First-principles data

When rock-salt gallium telluride in #225 is calculated with SevenNet-0 (machine-learned potential), the cell volume per atom is 27.6 Å^3/atom. Measurements on GaTe (C2/m) find a volume of 29.94 Å³/atom (diffraction).
When Ir3NiAu in P2/c (2 + 2 superlattice) is calculated with PET-OMat-S (machine-learned potential), the cell volume per atom is 14.5 Å^3/atom.
When Mg3ZnS2Te2 in #25 is calculated with PBEsol, the cell volume per atom is 26.4 Å^3/atom.
We ran r²SCAN+D3(BJ) on WVS4 in #35 and found that its cell volume per atom is 17.6 Å^3/atom.
We ran r2SCAN on Sr2Zn2In4SnPb in #99 (SL with (m, n) = (1, 1)) and found that its cell volume per atom is 27.1 Å^3/atom.
When YLu in P-3m1 (2 + 2 superlattice) is calculated with r2SCAN, the cell volume per atom is 31.3 Å^3/atom.
When VMoB3 in #38 (SL with (m, n) = (1, 1)) is calculated with MACE-MPA-0 (machine-learned potential), the cell volume per atom is 8.9 Å^3/atom.
When CdHgRu4P2 in Amm2 (1 + 1 superlattice) is calculated with r2SCAN, the cell volume per atom is 15.4 Å^3/atom.